First-principles data

Measurements on unstrained LiLa2RuO6 (P21/c) find an ordered moment of 2.2 μB (for Ru, give or take 0.2, by neutron diffraction). DFT (PBE) gives LiLa<sub>2</sub>RuO<sub>6</sub> (space group P2<sub>1</sub>/c, no. 14) (under biaxial strain of -1.5% in the (100) plane) (remark: not the ground state) a highest spin moment of any atom of 1.902 μB, an energy relative to the unstrained structure of 3.616 meV atom⁻¹ and an average in-plane stress (σ<sub>xx</sub> + σ<sub>yy</sub>)/2 (tensile > 0) of -2.816 GPa.
DFT (PBEsol) predicts that SnSiO4 (space group Cmmm) (+0.75% biaxial strain in the (010) plane) has a unit-cell edge length a of 6.323 angstrom, a cell parameter along the b axis of 6.426 angstrom, a c-axis length of 2.979 angstrom, a volumetric mass density of 5.785 g/cm3, a mean distance to the closest neighbouring atom of 1.851 angstrom and a shortest bond length from Sn to its first coordination sphere of 2.035 angstrom.
MACE-MPA-0 (machine-learned potential) predicts that ScInGa2O6 (space group R3) (R3 order with 50% unlike pairs) has a G<sub>H</sub> of 69.31 GPa, an isotropic Young's modulus in the Voigt–Reuss–Hill (VRH) scheme of 184.0 GPa, a c<sub>11</sub> of 292.1 GPa, a c<sub>12</sub> of 151.3 GPa, a c<sub>13</sub> of 111.8 GPa and a c<sub>33</sub> of 269.2 GPa.
DFT (PBE) gives WMo<sub>2</sub>N<sub>3</sub> (space group P6<sub>3</sub>/mmc, no. 194) a mean atomic volume of 10.1 Å^3/atom.
r2SCAN meta-GGA gives PbFCl-type SrFCl a minimum optical phonon frequency ω<sub>min</sub> at the Γ point (imaginary modes negative) of 108.2 1/cm.
GFN1-xTB (tight binding) predicts that GeSiC2 (space group P3m1) (+1.2% biaxial strain in the (11-20) plane) (remark: without LO-TO splitting) has an ω<sub>max</sub>(Γ) of 685 1/cm.
rSCAN predicts that Nb<sub>6</sub>AlSb (space group Pm-3, no. 200) has an enthalpy of formation of -0.27 eV/atom.
r2SCAN meta-GGA predicts that Co<sub>2</sub>PdGe (space group Fm-3m, no. 225) has a density of states within about 0.2 eV of the Fermi energy of 0.835 states/eV per atom, a mean Fermi speed of 3.388 10⁵ m/s, a spin polarization near the Fermi level of -56.35 % and a highest spin moment of any atom of 1.562 μB.
PET-OMat-S (machine-learned potential) gives sinoite (Si<sub>2</sub>N<sub>2</sub>O) (-1% strain applied along the [100] axis) a minimum optical phonon frequency ω<sub>min</sub> at the Γ point (imaginary modes negative) of 173.7 1/cm.
r2SCAN meta-GGA predicts that diamond-structure Pb (space group Fd-3m, no. 227) has a density of states within about 0.2 eV of the Fermi energy of 0.246 states/eV per atom and a mean Fermi speed of 8.825 10⁵ m/s.
DFT (PBE) gives Cd<sub>2</sub>BiTaO<sub>6</sub> (space group R-3, no. 148) a c<sub>33</sub> of 181.7 GPa and a c<sub>44</sub> of 60.50 GPa.
Experiment gives SiO2 (amorphous) an electron mass of 0.5 m_e (film, tunnelling effective mass, thermally grown thin oxide, Fowler-Nordheim tunnelling). DFT (PBE) gives alpha-quartz SiO<sub>2</sub> (pressure: 8 GPa) an electron band mass of 0.47 m_0.
PBE+D3(BJ) gives TaSSe (space group P-6m2, no. 187) (using the ReSSe cell parameters) a density of states within about 0.2 eV of the Fermi energy of 0.962 states/eV per atom.
DFT (PBE) predicts that Fe<sub>2</sub>Co<sub>4</sub>InPb (space group R-3m, no. 166) has a volumetric mass density of 10.05 g/cm3, a mean distance to the closest neighbouring atom of 2.573 angstrom, a unit-cell edge length a of 4.271 angstrom, a c-axis length of 21.01 angstrom and an average Pb-site bond length (8 nearest neighbors) of 2.632 angstrom.
DFT (PBEsol) gives Ca<sub>5</sub>CdO<sub>6</sub> (space group Cm, no. 8) a computed electronic band gap of 2.35 eV.
rigid-ion Morse (force field) predicts that Si2GeO6 (space group C2) (+1.2% biaxial strain in the (001) plane) has a mean atomic volume of 14.0 Å^3/atom.
DFT (PBEsol) gives Ba<sub>2</sub>VTaO<sub>6</sub> (space group P4/mmm, no. 123) a density of states within about 0.2 eV of the Fermi energy of 0.282 states/eV per atom, a spin polarization near the Fermi level of 55.39 %, a G<sub>H</sub> of 106.7 GPa, an isotropic Young's modulus in the Voigt–Reuss–Hill (VRH) scheme of 263.8 GPa, a c<sub>11</sub> of 324.9 GPa and a c<sub>12</sub> of 114.0 GPa.
PBE+D3(BJ) predicts that ordered W<sub>0.5</sub>Mo<sub>0.5</sub>SSe (space group P3m1, no. 156) (pressure: 0.5 GPa) has a relative volume variation of -0.946 %.
DFT (PBEsol) gives VMoN<sub>2</sub> (space group P-6m2, no. 187) a density of states within about 0.2 eV of the Fermi energy of 0.463 states/eV per atom and a mean Fermi speed of 4.302 10⁵ m/s.
MACE-MPA-0 (machine-learned potential) predicts that LaYAlScO6 (space group R3) has a minimum optical phonon frequency ω<sub>min</sub> at the Γ point (imaginary modes negative) of 115.2 1/cm.
PBE+D3(BJ) gives ZnGeN<sub>2</sub> (space group R-3m, no. 166) an enthalpy of formation of -0.11 eV/atom.
DFT (PBE) predicts that Ni<sub>2</sub>B (space group I4/mcm, no. 140) (under biaxial strain of -2% in the (100) plane) (remark: doubtful) has a lattice strain Δd/d<sub>0</sub> of the (100) planes of 2.010 %.
HSE06@PBE predicts that TaNb<sub>2</sub>AsO<sub>10</sub> (space group Pm, no. 6) has a computed electronic band gap of 3.03 eV.
DFT (PBE) gives ordered ZnS<sub>0.5</sub>Se<sub>0.5</sub> (space group R-3m, no. 166) a density of states within about 0.2 eV of the Fermi energy of 0.218 states/eV per atom and a mean Fermi speed of 3.814 10⁵ m/s.